compound & symmetry & case & functional & remark & ω_max(Γ) [1/cm] & observed \\
\hline
CaRuO2Se & P4/mmm & - & SevenNet-l3i5 (machine-learned potential) & without LO-TO splitting & 522 & - \\
GaAlNBi & Pmm2, no. 25 & - & DFT (PBE) & without LO-TO splitting & 710 & - \\
Ag2TaNbO6 & R3, no. 146 & - & MACE-MPA-0 (machine-learned potential) & without LO-TO splitting & 868 & - \\
PbSi3 & P-4m2, no. 115 & - & DFT (PBEsol) & without LO-TO splitting & 441 & - \\
Hf3ZrN2 & Amm2, no. 38 & - & PET-OMAD-S (machine-learned potential) & without LO-TO splitting & 546 & - \\
Bi2S3 & - & sheet & DFT (LDA) & without LO-TO splitting & 289 & - \\
AsI3 & R-3 & at 1 GPa & DFT (LDA) & without LO-TO splitting & 211 & AsI3 (R-3) at ambient pressure: highest zone-centre phonon 216 cm⁻¹ (solid-state vibrational spectra) \\
Hf2TiC2N & P3m1 & - & PET-MAD-S 1.6 (machine-learned potential) & without LO-TO splitting & 667 & - \\
TiNbCN & P4/mmm, no. 123 & - & PET-OMAD-S (machine-learned potential) & without LO-TO splitting & 619 & - \\
CO2 (carbon dioxide) & P42/mnm, no. 136 & - & DFT (LDA) & without LO-TO splitting & 1150 & CO2 (alpha-CO2 (cubic), Pa-3): highest zone-centre phonon 2344 cm⁻¹ (film, 65 K, infrared transmission spectroscopy) \\
GeSi3 & P3m1 & -1.6% uniaxial strain along [0001] & DFT (PBE) & without LO-TO splitting & 484 & Si0.75Ge0.25 (diamond-type random alloy, Fd-3m): highest zone-centre phonon 502 cm⁻¹ (film, 300 K, Raman scattering) \\
Ga2AlBAs4 & P3m1, no. 156 & -3% axial strain in the [1-100] direction & DFT (PBEsol) & without LO-TO splitting & 602 & - \\